| Compound | Symmetry | Case | Functional | Remark | Result | expt. |
|---|---|---|---|---|---|---|
| LuWO<sub>4</sub> | Cmmm | - | DFT-LDA | - | formation energy -2.96 eV per atom | - |
| TaAl4 | R-3m | - | r²SCAN | - | resistivity from phonons at 300 K (in the basal plane) 9.358 μΩ cm; resistivity from phonons at 300 K (along c) 34.96 μΩ cm; electron-phonon coupling constant λ 0.501; electrons' mean free path at 300 K 8.950 nm | - |
| Zn<sub>2</sub>SnO<sub>4</sub> | Pbam | - | r2SCAN+rVV10 | - | formation energy -1.76 eV per atom | - |
| ordered AlP<sub>0.5</sub>As<sub>0.25</sub>Sb<sub>0.25</sub> | R3m | +3% biaxial strain in the (0001) plane, other dimensions held | TASK | - | computed smallest direct gap 1.786 eV | - |
| CaO | P6<sub>3</sub>/mmc | +0.75% biaxial strain in the (0001) plane | r²SCAN | - | volume 13.9 Å³ per atom | unstrained CaO (Fm-3m): volume 13.92 Å³/atom (298 K, diffraction) |
| LuTiGa | P4/nmm | - | GGA-PBEsol | - | resistivity times mean free path, ρλ (in the basal plane) 15.19 10⁻¹⁶ Ω m²; resistivity times mean free path, ρλ (along c) 20.59 10⁻¹⁶ Ω m²; Poisson's ratio (Hill average) 0.290; longitudinal speed of sound in a polycrystal 4.187 km/s; transverse speed of sound in a polycrystal 2.276 km/s; elastic Debye temperature 279.2 K | - |
| Li<sub>3</sub>TaO<sub>4</sub> | I-42m | - | AM05 | - | lowest optical phonon at the zone centre (negative if imaginary) 240.7 cm⁻¹ | - |
| Tl<sub>4</sub>H<sub>4</sub>Te<sub>3</sub>Se | P1 | - | r2SCAN+rVV10 | doubtful: it includes the strain energy of another functional's geometry | formation energy -0.07 eV per atom | - |
| BaAl<sub>5</sub> | P6/mmm | - | HSE | - | lowest optical phonon at the zone centre (negative if imaginary) 64.97 cm⁻¹ | - |
| Mg2Y2LuIn | P-3m1 | - | GGA-PBEsol | without LO-TO splitting | highest zone-center phonon frequency 238 cm⁻¹ | - |
| AgAs | P-3m1 | - | GGA-PBEsol | - | density of states within about 0.2 eV of the Fermi level 0.406 states/eV per atom; mean Fermi velocity 7.230 10⁵ m/s; Drude plasma energy (mean over directions) 5.593 eV; Drude plasma energy (in the basal plane) 5.570 eV; Drude plasma energy (along c) 5.639 eV; resistivity times mean free path, ρλ (mean over directions) 12.80 10⁻¹⁶ Ω m² | - |
| ordered Mg<sub>0.2</sub>Zn<sub>0.8</sub>Te | I-4m2 | - | vdW-DF2 | - | computed smallest direct gap 0.677 eV | - |
| BaLa<sub>2</sub>O<sub>4</sub> | Cmcm | - | HSE | - | computed smallest direct gap 4.096 eV | - |
| Sr<sub>2</sub>LaNbO<sub>6</sub> | C2/m | - | GGA-PBEsol | - | hole mass (harmonic mean over directions) 3.201 m_e; shear modulus (Hill average) 46.23 GPa; Young's modulus (Hill average) 124.1 GPa; highest zone-centre vibration of the computed cell 747.6 cm⁻¹; Poisson's ratio (Hill average) 0.342; longitudinal speed of sound in a polycrystal 5.864 km/s | - |
| RbKAuAs | Ama2 | at 3 GPa | HSE | - | computed band gap 1.61 eV | - |
| In<sub>5</sub>AlSb<sub>6</sub> | P-4m2 | - | GGA-PBEsol | doubtful | lattice thermal conductivity along the c axis at 300 K 6.984 W/(m K) | - |
| WAuNi2 | I-4m2 | - | GGA-PBEsol | without LO-TO splitting | highest zone-center phonon frequency 250 cm⁻¹ | - |
| In<sub>2</sub>ZrF<sub>6</sub> | C2/m | +2% uniaxial strain along [100] | GGA-PBEsol | - | volume 19.3 Å³ per atom | - |
| BaPbSe2 | R-3m | - | DFT-LDA | - | mean electron effective mass 0.22 electron masses | - |
| BaIn<sub>2</sub>TeSe<sub>3</sub> | C2 | -1% biaxial strain in the (100) plane | rVV10 | - | computed band gap 1.59 eV | - |
| Ag<sub>2</sub>HgCl<sub>2</sub>Br<sub>2</sub> | C2 | - | r²SCAN | - | lattice constant a 8.433 Å; lattice constant c 5.986 Å; density 5.145 g/cm³; mean distance to the nearest neighbour 2.582 Å; β of the conventional cell 133.8 ° | - |
| ordered In<sub>0.25</sub>Al<sub>0.75</sub>P<sub>0.5</sub>Sb<sub>0.5</sub> | R3m | +1% biaxial strain in the (0001) plane | PET-OMat-S (machine-learned potential) | - | volume 27.1 Å³ per atom | - |
| TiNi2 | Cmcm | -1% uniaxial strain along [010] | GGA-PBEsol | - | lowest optical phonon at the zone centre (negative if imaginary) 121.8 cm⁻¹ | - |
| GeTl2Se2O8 | R-3m | - | r²SCAN | doubtful: two programs disagree under PBEsol | lattice constant c 22.36 Å | - |